At the r2SCAN meta-GGA level, Mn2As [P4/nmm] (+3% uniaxial strain parallel to [100]) shows a magnetic moment of 2.50 μB per atom.
According to r2SCAN meta-GGA, MgYPt4 [F-43m] (fixed MgYNi4 cell) (remark: without LO-TO splitting) has a maximum zone-center phonon frequency (no LO-TO splitting) of 408 1/cm.
At the r2SCAN meta-GGA level, InAl5As6 [C222] shows an isotropic aggregate VP of 5.620 km/s, a transverse sound velocity vt of the polycrystalline aggregate of 3.204 km/s and a ΘD (elastic) of 369.2 K.
As measured, InS (Pnnm) has a volume of 23.29 Å³/atom (diffraction). At the r2SCAN+rVV10 level, InS [R-3m] shows a cell volume per atom of 26.4 Å³ per atom.